Computed values

SrCO3 (#160) (uniaxial strain ∥ [0001]: -1.5%) was studied in r2SCAN, where its volume equals 12.7 Å³/atom. In the lab, unstrained SrCO3 (Pnma) shows a volume of 12.84 Å³/atom (diffraction).

Within HSE06+D3(BJ), Ga3InTe2S2 (#156) is found to have a volume of 25.5 Å³/atom.

Within PBEsol+D3(BJ), α-MgCl2 (R-3m) is found to have a volume of 20.9 Å³/atom. In experiments on MgCl2 (R-3m), the volume is 21.88 Å³/atom (diffraction).

Within optPBE-vdW, NiAgO2 (P2/m) is found to have a volume of 12.0 Å³/atom. In the lab, NiAgO2 (R-3m) shows a volume of 11.45 Å³/atom (diffraction).

Within r2SCAN, Fe3MnB2 (Fmm2) is found to have a volume of 9.3 Å³/atom.

In6P3As2Sb (#25) was studied in r2SCAN, where its volume equals 28.1 Å³/atom.

Ru5TaSi4 (#123) (under 2 GPa pressure) was studied in PET-MAD-S 1.6 (machine-learned potential), where its volume equals 12.9 Å³/atom.

Within HISS+SOC, Sn2Pb3S2Se3 (#160) (remark: doubtful: the cells may differ in a second way, such as a distortion that only some of them made, so their differences needn't come from the stated change) is found to have a volume of 27.6 Å³/atom.

NiSn (P63/mmc) (-1.5% uniaxial strain along [0001]) was studied in r2SCAN, where its volume equals 16.9 Å³/atom. Experiment gives unstrained NiSn (P63/mmc) a volume of 18.18 Å³/atom (diffraction).

Na2RbH2F (#139) was studied in PBEsol, where its volume equals 17.8 Å³/atom.

Within r²SCAN+rVV10, Al3CoSc3Ge2 (#189) (biaxial ε_∥ = +0.5%, (10-10) plane) is found to have a volume of 16.8 Å³/atom.

Within r2SCAN, Cu2P (#225) is found to have a volume of 13.5 Å³/atom.

AlLaLi2Te4 (#10) was studied in PET-MAD-S 1.6 (machine-learned potential), where its volume equals 28.3 Å³/atom.

Au3Ti2 (#12) was studied in r2SCAN, where its volume equals 16.9 Å³/atom.

Within PBEsol, In2Hg2Cu2TeS5 (#1) is found to have a volume of 23.6 Å³/atom.

Within LDA, AuAgBa2O4 (#12) is found to have a volume of 16.9 Å³/atom.

Ni3PdSi4 (#38) (biaxial ε_∥ = +2%, (100) plane) was studied in r2SCAN, where its volume equals 12.2 Å³/atom.

Within TPSSh, AgK2Cs3Sb2 (#166) (biaxial ε_∥ = -3%, (0001) plane) is found to have a volume of 40.6 Å³/atom.

Cu2In (Cmcm) (+1.5% biaxial strain in the (001) plane) was studied in HSE06, where its volume equals 15.7 Å³/atom.

Within LDA, SnZrS4 (#164) ((2+2) SL) is found to have a volume of 21.3 Å³/atom.

HgAg2GeS4 (#121) was studied in r2SCAN, where its volume equals 23.2 Å³/atom.

Zn4SeS2Te (#8) (uniaxial strain ∥ [100]: +2.4%) was studied in r²SCAN+D4, where its volume equals 22.5 Å³/atom.

Within WC, Li2Na2Cs4TeSe3 (#42) (under 4.5 GPa pressure) is found to have a volume of 27.7 Å³/atom.

Bi2BaO4 (#63) was studied in MACE-MPA-0 (machine-learned potential), where its volume equals 18.0 Å³/atom.

Within PET-MAD-S 1.6 (machine-learned potential), WMoTi2Ge4Si4 (#21) is found to have a volume of 14.3 Å³/atom.

Within optB88-vdW, Ag2Zn (Fmmm) is found to have a volume of 16.9 Å³/atom.

Within PET-OMat-S (machine-learned potential), NiBaO3 (#186) (biaxial ε_∥ = -1%, (0001) plane) is found to have a volume of 13.4 Å³/atom. In the lab, unstrained NiBaO3 (P63mc) shows a volume of 13.20 Å³/atom (diffraction).

Within PBEsol+D3, Cs2GeP2 (#72) is found to have a volume of 32.2 Å³/atom.

Within PBEsol, In2Ge2Ga2Te3Se3 (#38) is found to have a volume of 24.6 Å³/atom.

Within r²SCAN+D3(BJ), Ga2SeS (R3m) (+2% biaxial strain in the (0001) plane) is found to have a volume of 23.5 Å³/atom.

SnPb3S2Se2 (#65) was studied in PBEsol, where its volume equals 26.6 Å³/atom.

Within HSEsol, InAl6Sb3As4 (C2/m) is found to have a volume of 20.5 Å³/atom.